Computed values

Cr₅O₁₂ (Pbcn, No. 60) by r2SCAN+U → volume 11.9 Å³ per atom
orthorhombic Bi₂SiO₅ (Cmc2₁, No. 36) by r2SCAN+rVV10 → volume 13.7 Å³ per atom
GdBrF₂ (R3̄m, No. 166) by r2SCAN meta-GGA → volume 18.8 Å³ per atom
kesterite AgCuZnSnSe₄ by r2SCAN meta-GGA → volume 24.7 Å³ per atom
double perovskite LiLa₂SbO₆ by r2SCAN meta-GGA → volume 12.9 Å³ per atom; vs lab value: volume 12.81 Å³/atom (diffraction)
ScRhO3 (Pnma) by r2SCAN meta-GGA → volume 10.4 Å³ per atom
pyrochlore Nd₂Zr₂O₇ by r2SCAN+rVV10 → volume 13.8 Å³ per atom; vs lab value: volume 13.86 Å³/atom (diffraction)
AgAlS₂ (P3m1, No. 156) by HSEsol → volume 17.9 Å³ per atom; vs lab value: volume 18.14 Å³/atom (diffraction)